Simulation summary

| crystal | space group | system | lab value | functional | remark | result |
|---|---|---|---|---|---|---|
| Cu$_7$V | Fm$\bar{3}$m | - | - | HISS | without LO-TO splitting | top optical phonon 273 cm⁻¹ |
| ordered SrCdSi$_{0.25}$Ge$_{0.75}$ | I4mm | - | - | HSE06 | - | calculated band gap 0.00 eV |
| TiCsO$_6$I | P312 | (0001) biaxial strain, ε = -2% | - | r2SCAN | - | strain normal to the (0001) plane 1.316 % |
| TiWS3Se | P3m1 | - | - | GFN1-xTB (tight binding) | doubtful: it relaxed to a cell whose proportions differ from the given one's by over 8% | lowest optical phonon at the zone centre (negative if imaginary) 16.75 cm⁻¹ |
| ordered Cd$_{0.125}$Hg$_{0.5}$Zn$_{0.375}$S | R3m | - | - | HSE06 | - | volume 23.6 Å³ per atom |
| In$_2$ZnZr | P4/mmm | - | - | PBEsol | - | bulk modulus 96 GPa |
| MgScPtRh | F-43m | - | - | PET-MAD-S 1.6 (machine-learned potential) | - | volume 15.9 Å³ per atom |
| Cs2Ac2SeS3 | Pm | -0.8% uniaxial strain along [100] | - | PBEsol | - | static permittivity 12.3 |
| AlMo$_2$VC$_2$ | P6$_3$/mmc | - | - | PBEsol | - | resistivity at 300 K 28.3 μΩ cm |
| SnCdPb$_2$Te$_4$ | R3m | - | - | PET-MAD-S 1.6 (machine-learned potential) | - | volume 32.7 Å³ per atom |
| AlAgPtW | F$\bar{4}$3m | - | - | WC | - | density of states within about 0.2 eV of the Fermi level 1.231 states/eV per atom; mean Fermi velocity 1.872 10⁵ m/s |
| In2Al4AsPSb4 | Cm | - | - | PET-MAD-S 1.6 (machine-learned potential) | - | longitudinal speed of sound in a polycrystal 4.446 km/s; transverse speed of sound in a polycrystal 2.431 km/s; elastic Debye temperature 264.3 K |
| ordered MoSSe$_{0.5}$Te$_{0.5}$ | Cm | - | - | SG4 | - | calculated smallest direct gap 1.319 eV |
| Ni$_2$ZrSi$_2$ | I4/mmm | P = 7.5 GPa | Ni2ZrSi2 (I4/mmm) at ambient pressure: a = 3.75, c = 9.68 Å (diffraction) | PBEsol | - | lattice constant a 3.679 Å; lattice constant c 9.551 Å; density 6.803 g/cm³; mean distance to the nearest neighbour 2.346 Å; shortest distance from Si to its first shell of neighbours 2.223 Å; longest distance from Si to its first shell of neighbours 2.280 Å |
| Ruddlesden–Popper Ti$_2$Sr$_3$O$_7$ | - | (001) biaxial strain, ε = -1.6% | - | r2SCAN+D3(BJ)-ATM | without LO-TO splitting | top optical phonon 679 cm⁻¹ |
| CdGaBiTe | R3m | - | - | PBEsol | - | volume 32.9 Å³ per atom |
| AlKSiO$_4$ | I$\bar{4}$ | (110) biaxial strain, ε = +1.2% | unstrained AlKSiO4 (kalsilite, P63): density 2.618 g/cm³ (298 K, X-ray diffraction) | r2SCAN | - | lattice constant c 7.685 Å; density 2.405 g/cm³; mean distance to the nearest neighbour 1.806 Å; shortest distance from O to its first shell of neighbours 1.620 Å; longest distance from O to its first shell of neighbours 1.747 Å; strain normal to the (110) plane -0.887 % |
| ZnGa2SnN4 | Pmm2 | - | - | r2SCAN | - | energy of formation -0.30 eV per atom |
| MoTiSiC3 | P3m1 | - | - | PBEsol | - | lowest optical phonon at the zone centre (negative if imaginary) 66.05 cm⁻¹ |
| ordered SrS$_{0.25}$Se$_{0.75}$ | R$\bar{3}$m | - | - | HSE06 | - | energy of formation -2.28 eV per atom |
| VTl2F4 | I4/mmm | +1.6% biaxial strain in the (001) plane | - | HISS | - | net moment 0.43 μB per atom |
| Zn$_3$Au$_2$Sr$_2$Si$_3$ | C2 | - | - | vdW-DF | - | volume 21.8 Å³ per atom |
| ordered Cs$_{0.5}$Rb$_{0.5}$HS | Pm | - | - | WC | doubtful: it includes the strain energy of another functional's geometry | energy of formation -0.80 eV per atom |
| Ta3W5 | Im-3m | - | - | vdW-DF2 | - | density of states within about 0.2 eV of the Fermi level 0.557 states/eV per atom |